L12 Pt<sub>3</sub>Cd, lattice parameters set to Pt<sub>3</sub>In values by LDA => density of states within about 0.2 eV of the Fermi energy 0.889 states/eV per atom, average Fermi velocity 4.442 10⁵ m/s
ZrPt2 (Immm), on the lattice of NbPt2 by HSEsol => density of states within about 0.2 eV of the Fermi energy 0.389 states/eV per atom, average Fermi velocity 7.434 10⁵ m/s
NiNbAl<sub>2</sub> (#123) by OFR2 => density of states within about 0.2 eV of the Fermi energy 0.561 states/eV per atom, average Fermi velocity 4.023 10⁵ m/s
Nb2Au (P4/nmm) by r²SCAN => density of states within about 0.2 eV of the Fermi energy 0.773 states/eV per atom, direction-averaged ω<sub>p</sub> 4.589 eV, intraband plasma frequency ω<sub>p</sub> (E ∥ ab) 4.598 eV, c-axis Drude plasma frequency 4.570 eV, direction-averaged ρλ 11.48 10⁻¹⁶ Ω m², (ρλ)_ab 10.79 10⁻¹⁶ Ω m²
CdPt<sub>5</sub>P (#123), lattice parameters set to MgPt<sub>5</sub>P values by r²SCAN => density of states within about 0.2 eV of the Fermi energy 0.407 states/eV per atom
LaFe<sub>2</sub>Ge<sub>2</sub> (#139) by LDA => density of states within about 0.2 eV of the Fermi energy 0.776 states/eV per atom
In5PSb4 (R3m) by LDA => density of states within about 0.2 eV of the Fermi energy 0.051 states/eV per atom
HfPd (#51) by r²SCAN => density of states within about 0.2 eV of the Fermi energy 0.737 states/eV per atom, average Fermi velocity 4.188 10⁵ m/s
Y2Fe4Si3Ge (Amm2), +2.4% biaxial strain in the (001) plane by r²SCAN => density of states within about 0.2 eV of the Fermi energy 0.679 states/eV per atom, strain-induced change in total energy 15.15 meV per atom, average in-plane stress (tensile positive) 6.745 GPa
InSn (P4/mmm), -1% uniaxial strain along [100] by r2SCAN+SOC => density of states within about 0.2 eV of the Fermi energy 0.485 states/eV per atom, average Fermi velocity 11.71 10⁵ m/s
SrCo<sub>2</sub>Sn<sub>2</sub> (#139) by r2SCAN-L => density of states within about 0.2 eV of the Fermi energy 0.672 states/eV per atom
BaRuPb<sub>2</sub>O<sub>6</sub> (#148), lattice parameters set to CaRuPb<sub>2</sub>O<sub>6</sub> values by AM05+SOC => density of states within about 0.2 eV of the Fermi energy 0.419 states/eV per atom, max. atomic spin moment m<sub>s</sub> 0.673 Bohr magnetons, largest magnitude of the atomic orbital moment μ<sub>L</sub> 0.030 Bohr magnetons
TiCuAg (#107) by SCAN+rVV10 => density of states within about 0.2 eV of the Fermi energy 0.369 states/eV per atom, average Fermi velocity 3.990 10⁵ m/s, electron spin polarization in an energy window around E<sub>F</sub> 35.63 %, max. atomic spin moment m<sub>s</sub> 0.456 Bohr magnetons
Ti<sub>2</sub>Cd (#194) by HISS (remark: doubtful: the run may have ended in a false, metastable or unconverged electronic or spin state) => density of states within about 0.2 eV of the Fermi energy 0.294 states/eV per atom, electron spin polarization in an energy window around E<sub>F</sub> 11.98 %, max. atomic spin moment m<sub>s</sub> 1.792 Bohr magnetons
ordered Sn<sub>0.5</sub>Ge<sub>0.5</sub> (#216), P = 0.5 GPa by r²SCAN => density of states within about 0.2 eV of the Fermi energy 0.013 states/eV per atom
BaAlCu2 (R3m) by HSE => density of states within about 0.2 eV of the Fermi energy 0.547 states/eV per atom, average Fermi velocity 5.521 10⁵ m/s, elastic constant C<sub>11</sub> 98.96 GPa, elastic constant C<sub>12</sub> 35.25 GPa, elastic constant C<sub>13</sub> 13.29 GPa, elastic constant C<sub>33</sub> 79.96 GPa
NbMo<sub>3</sub> (#71) by LAK => density of states within about 0.2 eV of the Fermi energy 0.470 states/eV per atom, average Fermi velocity 7.164 10⁵ m/s
CaInAlGe2 (P3m1), on the lattice of SrInAlGe2 by HISS => density of states within about 0.2 eV of the Fermi energy 0.032 states/eV per atom
Rh2Co3Ni (C2/m), +1% uniaxial strain along [001] by HSE12s => density of states within about 0.2 eV of the Fermi energy 0.280 states/eV per atom, electron spin polarization in an energy window around E<sub>F</sub> -3.04 %, max. atomic spin moment m<sub>s</sub> 2.552 Bohr magnetons, strain-induced change in total energy 0.244 meV per atom, axial stress under uniaxial loading (tensile positive) 0.711 GPa
Ti<sub>4</sub>CuAg (#123), lattice parameters set to Ti<sub>4</sub>AuAg values by GGA-PBEsol => density of states within about 0.2 eV of the Fermi energy 0.676 states/eV per atom, direction-averaged ω<sub>p</sub> 2.997 eV, intraband plasma frequency ω<sub>p</sub> (E ∥ ab) 3.033 eV, c-axis Drude plasma frequency 2.924 eV, direction-averaged ρλ 17.55 10⁻¹⁶ Ω m², (ρλ)_ab 16.21 10⁻¹⁶ Ω m²
ZrIrCuIn (#216) by r²SCAN => density of states within about 0.2 eV of the Fermi energy 0.669 states/eV per atom, average Fermi velocity 3.959 10⁵ m/s
L12 Ni<sub>3</sub>Co (#221) by HISS => density of states within about 0.2 eV of the Fermi energy 0.382 states/eV per atom, electron spin polarization in an energy window around E<sub>F</sub> -48.90 %, max. atomic spin moment m<sub>s</sub> 2.223 Bohr magnetons [lab value: Ni3Co (alloy, Fm-3m): ordered moment 1.9 μB (for Co, neutron diffuse scattering)]
TiNb2C2 (Immm) by LDA => density of states within about 0.2 eV of the Fermi energy 0.489 states/eV per atom
La<sub>2</sub>PdTe (#166) by r2SCAN+rVV10 => density of states within about 0.2 eV of the Fermi energy 0.591 states/eV per atom, average Fermi velocity 2.768 10⁵ m/s
TiMoPd (P4/nmm), on the lattice of VMoPd by r²SCAN => density of states within about 0.2 eV of the Fermi energy 0.596 states/eV per atom
1T-TaSe2 (P-3m1), -0.8% uniaxial strain along [11-20] by rVV10 => density of states within about 0.2 eV of the Fermi energy 0.545 states/eV per atom, average Fermi velocity 5.016 10⁵ m/s, strain-induced change in total energy 0.524 meV per atom, axial stress under uniaxial loading (tensile positive) -0.961 GPa
TiMoC (#31) by BEEF-vdW => density of states within about 0.2 eV of the Fermi energy 0.397 states/eV per atom
TiNb<sub>5</sub> (#65) by GGA-PBEsol => density of states within about 0.2 eV of the Fermi energy 1.549 states/eV per atom, VRH shear modulus G 31.95 GPa, Hill-averaged Young's modulus 90.14 GPa, isotropic Poisson ratio (VRH) 0.411, polycrystalline longitudinal elastic wave velocity v<sub>l</sub> 5.073 km s⁻¹, isotropic aggregate V<sub>S</sub> 1.975 km s⁻¹
Ba<sub>2</sub>SnNbO<sub>6</sub> (#225) by HSE => density of states within about 0.2 eV of the Fermi energy 0.146 states/eV per atom
WRuAl2 (Ama2) by vdW-DF-cx (remark: doubtful) => density of states within about 0.2 eV of the Fermi energy 0.566 states/eV per atom
ZrTa (#129), lattice parameters set to ZrMo values by r²SCAN => density of states within about 0.2 eV of the Fermi energy 1.147 states/eV per atom, average Fermi velocity 4.400 10⁵ m/s, direction-averaged ω<sub>p</sub> 6.211 eV, intraband plasma frequency ω<sub>p</sub> (E ∥ ab) 6.734 eV, c-axis Drude plasma frequency 5.001 eV, direction-averaged ρλ 6.562 10⁻¹⁶ Ω m²
MgTiCu<sub>2</sub> (#225) by r²SCAN => density of states within about 0.2 eV of the Fermi energy 0.547 states/eV per atom, average Fermi velocity 4.136 10⁵ m/s, VRH shear modulus G 58.93 GPa, Hill-averaged Young's modulus 150.8 GPa, elastic constant C<sub>11</sub> 158.6 GPa, elastic constant C<sub>12</sub> 91.27 GPa